Computed values

reaction NbH3Cp2* → NbH2Cp2* + H* on Si-terminated NbSi2(10-12) by optB88-vdW//rev-vdW-DF2 (remark: this method puts whole depositions too far uphill) → ΔE_rxn (species adsorbed separately) -1.03 eV
amorphous SiO2 with 4.1 OH per nm², C atom (in C2H5Al; bonded to 3 H and C) of the adsorbed product of the step O-H* + O-AlEt2* → (O)2AlEt* + C2H6 (earlier: AlEt3 monomer binds at O-H and loses Et as C2H6), coverage 0.69 per nm² by r2SCAN ΔSCF on r2SCAN+rVV10 geometries (remark: not checked against measurements; one small patch, and a learned potential made the glass; the surface is metastable, as it has a lower form; the product may have lower forms) → carbon 1s core-electron binding energy shift (ΔCEBE) relative to the C site bonded to 3 H and one C in gaseous Al(C2H5)3 0.18 eV, initial-state part of the C 1s shift (relative to C bonded to 3 H and C in gaseous AlEt3) 0.59 eV, final-state (screening) part of the C 1s shift (relative to C bonded to 3 H and C in gaseous AlEt3) -0.41 eV
NiSi in Pnma, (001) surface, outer planes as cut: Ni/Si/Si/Ni at depths of 0.0/0.6/1.5/2.1 Å, axes: 5.2 × 3.4 × 5.6 Å by RPBE//rev-vdW-DF2 (remark: not checked against measurements) → surface energy γ 2.12 J m-2
bare Cu(111), ordered monolayer of the carboxylic acid C12H24O2 (R-COOH → RCOO* + ½ H2, R = undecyl), 5.21 molecules per nm², 2 per cell by rev-vdW-DF2 (remark: this kind of calculation missed its lab check) → height of the monolayer's topmost atom above that of the uncoated surface, excluding hydrogen atoms 15.3 Å
gas-phase dissociation GaH2(NEt2)⁻ → GaH(NEt2) + H⁻ by ωB97M-V//ωB97X-D3(BJ) (remark: not checked against measurements; the ion is at best metastable) → 0 K dissociation energy 2.66 eV
gaseous HfFCl3, name: trichlorofluorohafnium by ωB97M-V//ωB97X-D3(BJ) → Hf(5d) character of the attached electron's orbital at the anion's equilibrium geometry 58 %, Hf(6s) character of the attached electron's orbital at the anion's equilibrium geometry 26 %, Cl(3p) character of the attached electron's orbital at the anion's equilibrium geometry 7 %, share of the attached electron's orbital in the relaxed anion not accounted for by the isolated atoms' occupied shells 8 %, root-mean-square radius of the excess electron's orbital at the optimized anion geometry 1.8 Å
otherwise H-passivated Si(001)-2×1 surface with Ge as the topmost atomic layer, reaction SnH2* → Sn* + H2(g) (elimination from an adsorbed fragment; the group's H leaves with one of its own H atoms) bridging neighbouring atoms of two dimers in one row (Ge and Ge), surface supercell of 2.36 nm² by HSE06-D3(BJ)//r2SCAN+rVV10 with a CCSD(T) cluster correction (remark: not checked against measurements) → reaction energy to the separated products 0.40 eV, ΔE(ads. products), pre-desorption reaction energy 0.31 eV, desorption energy E_des (gaseous product) 0.09 eV
the gas-phase dissociation NbBr5⁻ → NbBr4 + Br⁻ by ωB97M-V//ωB97X-D3(BJ) (remark: not checked against measurements; far from the other functionals) → 0 K dissociation energy 2.27 eV
Zn-Nb co-doped wurtzite GaN with 4.17% Zn and 2.08% Nb on the cation sites, relaxed lattice parameters and positions (zero stress), one Ga45Zn2NbN48 SQS, no configurational averaging by DFT-LDA (remark: not checked against measurements) → unit-cell dimension a 3.162 Å, unit-cell parameter c 5.148 Å
isolated neutral C–Ni atom pair, lowest-energy electronic solution found, vs. two non-interacting atoms by scalar-relativistic Hartree-Fock (remark: not checked against measurements) → pair potential V(r) at r = 1.4 Å 3.299 eV
GaAl7N8 in Cm, Ni on Al's site, an ordered alloy, on the 2a site with 4 N neighbours at a mean 1.90 Å, with the pure elements as reservoirs by rev-vdW-DF2 with HSE06 band edges (remark: not checked against measurements) → E_form (E_F at midgap) 5.28 eV, preferred defect charge q with the electron chemical potential at mid-gap 0.00 e
the gas-phase dissociation SiFCl3 → SiCl3 + F by CCSD(T)//ωB97X-D3(BJ) (remark: not checked against measurements) → bond dissociation energy at 0 K 6.67 eV
Hf on the Zr sublattice at the 180° domain boundary on (100) in polar orthorhombic Hf0.5Zr0.5O2 (Pca2_1, No. 29), tetragonal distortion pattern retained, polar layers in registry, alternating (001) cation planes, q = 0, defect at fractional coordinates (0.5, 0, 0.5) of the nonpolar parent, 51 Å² of wall per defect by r2SCAN+rVV10 (remark: not checked against measurements; the fixed cell favours places midway through a step) → defect binding energy at the domain wall, where positive values favour binding 0.003 eV
freestanding (100)-oriented HfO2 thin film 6 cation layers thick, cut from the ferroelectric orthorhombic Pca2_1 phase, polar axis along c, under -1.5% biaxial strain, clean surfaces by HSE06 on r2SCAN+rVV10 geometries (remark: not checked against measurements; the k-mesh can miss a band edge) → χ (bulk CBM, two-surface average) 2.75 eV
amorphous multicomponent oxide with In, Ga and Zn cations in a mole ratio of 1:4:1, In atom (bonded to 5 O; to 6 O without the defect; 3.17 Å from the defect) at interstitial H (charge -1; as a hydroxyl; nearest metals Ga at 2.6 Å, In at 2.7 Å, In at 2.8 Å, In at 2.9 Å and Zn at 2.9 Å) by r2SCAN meta-GGA (remark: such values missed their lab check, which had only other elements; a learned potential made the glass; metals trap two of the electrons, and in HSE06 such forms are almost never as stable as charge +1; includes a lasting rearrangement of the glass) → ¹¹⁵In nuclear quadrupole coupling constant (C_Q) -149 MHz, asymmetry parameter η of the electric field gradient tensor 0.65
isolated neutral Fe–Tl atom pair, lowest-lying state found, unrestricted orbitals by scalar-relativistic MP2 (remark: less sure, as one determinant describes the pair poorly; unlike r2SCAN's) → 2M_S at R = 1.4 Å 3, 2M_S at R = 1.5 Å 5, 2M_S at R = 1.8 Å 5
gaseous Ta(NtBu)(NMe2), name: (tert-butylimido)(dimethylamido)tantalum by ωB97M-V//ωB97X-D3(BJ) (remark: not checked against measurements; spin-contaminated) → VDE (anion) 1.13 eV
electron-impact dissociative attachment of HfCl3(NH2) gas forming HfCl2(NH2) and Cl⁻ by ωB97M-V//ωB97X-D3(BJ) (remark: not checked against measurements) → thermochemical threshold at 0 K 1.70 eV
orthorhombic Ga1 Lu1 Ni1 in #62, r²SCAN geometry, b < a < c setting by r2SCAN + Boltzmann transport with a constant relaxation time (remark: this method missed its lab check on Hall coefficients for a constant mean free path; so anisotropic that a polycrystal's value can lie far from the mean) → ordinary low-field Hall coefficient R_H for B ∥ a at 295 K (negative for electrons) -0.215 ×10⁻¹⁰ m³/C, 295 K ordinary Hall coeff. (low field, B along b, − for electrons, + for holes) -3.99 ×10⁻¹⁰ m³/C, ordinary part of the weak-field Hall coefficient at 295 K for H//c (R_H < 0 if electron-like) -0.337 ×10⁻¹⁰ m³/C, orientationally averaged weak-field ordinary Hall coefficient at 295 K -1.51 ×10⁻¹⁰ m³/C
SiH(CH3)3 + CH3OH → Si(CH3)3(OCH3) + H2 (gas-phase protonolysis) by PW6B95-D3(BJ)//ωB97X-D3(BJ) (remark: the same calculation in ωB97M-V missed its lab check on activation energies) → enthalpy of the singlet transition state relative to the separated reactants at 298 K 140.2 kJ mol⁻¹
monoclinic Al1 Au1 in #11, stoichiometric compound, cell setting with β = 92° by RPBE + transition-state theory with r2SCAN vibrations (remark: the same calculation in r2SCAN missed its lab check on diffusion in compounds; a lower path may exist) → Arrhenius activation energy at 300 °C of the net-transport (not tracer) diffusivity of Au (across (100)) 1.76 eV, log10 of the net-transport (not tracer) diffusivity of Au in cm²/s at 100 °C (across (100)) -24.4, log10 of the net-transport (not tracer) diffusivity of Au in cm²/s at 300 °C (across (100)) -16.2, log10 of the net-transport (not tracer) diffusivity of Au in cm²/s at 400 °C (across (100)) -13.9
orthorhombic nickel diarsenide (NiAs2) in #61, a is the shortest and c the longest lattice vector by r2SCAN meta-GGA → length of lattice vector a 5.760 Å, b 5.838 Å, c-axis length 11.443 Å [expt.: a = 5.77, b = 5.838, c = 11.419 Å (diffraction, on the paper's own axes)]
AlN(0001) with 3/4 ML NH2 and 1/4 ML NH3 on the top-layer Al atoms, reaction N-H* + HfCp2Me2 → N-Hf(C5H5)Me2* + CpH (HfCp2Me2 = bis(cyclopentadienyl)dimethylhafnium), supercell area of 1.00 nm² by HSE06-D3(BJ)//r2SCAN+rVV10 (remark: not checked against measurements; other bonds change too; the polar slab has an unscreened field) → energy of the adsorbed products relative to the separated reactants -0.40 eV, ΔE_rxn (separated reactants → separated products) 0.08 eV, desorption energy E_des of the gas-phase product 0.48 eV
Si(100)-2×1:H, with a single H on every dimer atom, reaction HfCp(OMe)3 → Hf(C5H5)(OMe)2* + OMe* (opening one of the surface's Si-Si bonds; HfCp(OMe)3 = (cyclopentadienyl)trimethoxohafnium), supercell area of 1.18 nm² by optB88-vdW//r2SCAN+rVV10 (remark: not checked against measurements) → energy of the adsorbed products relative to the separated reactants 0.89 eV
hydroxylated α-Al2O3(0001), with 15.3 bridging OH per nm², Ti atom (in Cl3Ti; bonded to 3 Cl, and to 3 O of the surface) of the adsorbed product of the step O-H* + TiCl4 → O-TiCl3* + HCl, coverage 0.73 per nm² by HSE06 ΔSCF on r2SCAN+rVV10 geometries (remark: its lab check passed, but had no case like this; its calibration, in a metal, may not carry over; the product may have lower forms; less sure, as electrons probably drifted into a level that the hole pulls down; less sure for a transition metal in a compound) → Ti 2p3/2 BE (vs. E_vac of the adsorbate-free surface, one-point calibration to experiment) 462.19 eV
zb-GaN:Ge with Ge on 12.5% of cation sites and compensating cation vacancies on 4.17%, relaxed lattice parameters and positions (zero stress), one Ga40Ge6N48 SQS, no configurational averaging by r2SCAN+rVV10 → unit-cell volume per cation site 22.48 Å^3
isolated neutral B–Ca atom pair, lowest-energy state found, classical scattering from the repulsive branch, as a function of c.m. collision energy by scalar-relativistic PBE0 (remark: not checked against measurements) → diffusion cross-section Q⁽¹⁾ at E = 100 eV 1.99 Å², diffusion cross-section Q⁽¹⁾ at E = 300 eV 1.04 Å², diffusion cross-section Q⁽¹⁾ at E = 1000 eV 0.409 Å², diffusion cross-section Q⁽¹⁾ at E = 3000 eV 0.155 Å²
the aqueous cleavage of the Si-Si bond of SiHF2-SiH3 (a cluster model of silicon) by HF2⁻, 3 further explicit waters, etchant at 1 mol/L, associative path by PBE0-D3(BJ)/SMD//B3LYP-D4 (remark: this method missed its lab check) → ΔG of the reactant complex vs. separated reactants (25 °C) 21.9 kJ mol⁻¹, G_rel of the 1st TS (forming Si–F bond, 25 °C, zero at separated reactants) 23.3 kJ mol⁻¹, G(first intermediate, adduct) − G(separated reactants) at 25 °C -1.1 kJ mol⁻¹, G_rel of the second TS (H transfer and Si–F bond formation, 25 °C, zero at the isolated reactants) 32.7 kJ mol⁻¹, Gibbs free energy of the second intermediate (adduct) relative to the separated reactants at 25 °C 31.0 kJ mol⁻¹, Gibbs energy of the third transition state relative to the separated reactants (Si-Si breaks, 25 °C) 65.0 kJ/mol
orthorhombic osmium diboride, DFT-r2SCAN optimised structure, a_0 < c_0 < b_0 by LAK → G/A (ballistic) across (111) 0.469 ×10¹⁵ S/m²
dissociation of TaNI4* into TaNI3* and I* on N-terminated ε-TaN(10-11) by harmonic transition-state theory on RPBE//rev-vdW-DF2 → lg(k_fwd/s⁻¹) at 200 °C 12.2, lg(k_fwd/s⁻¹) at 300 °C 12.3, lg(k_fwd/s⁻¹) at 400 °C 12.3, log₁₀(k_−1/s⁻¹), reverse step, per site with θ = 1 for each reacting adsorbate, T = 300 °C 2.1
hcp Ru (11-22)[1-100] symmetric tilt grain boundary containing H, solute coverage of one atom per 0.95 nm² by RPBE (remark: the same calculation in r2SCAN missed its lab check) → minimum segregation energy over all sites, relative to an interstitial site in bulk Ru (negative if bound) -0.10 eV
O-substituted TiN(100) (2.8 N per nm² replaced, starting from the bare surface), cell area 0.71 nm² by r2SCAN+rVV10 (remark: from a provisional projection) → average Ti-N back-bond ICOHP before surface modification (bonds that stay intact, surface Ti that receives 1 added O) -3.38 eV, ICOHP_avg,after of retained Ti–N back bonds for surface Ti coordinated by 1 added O -3.52 eV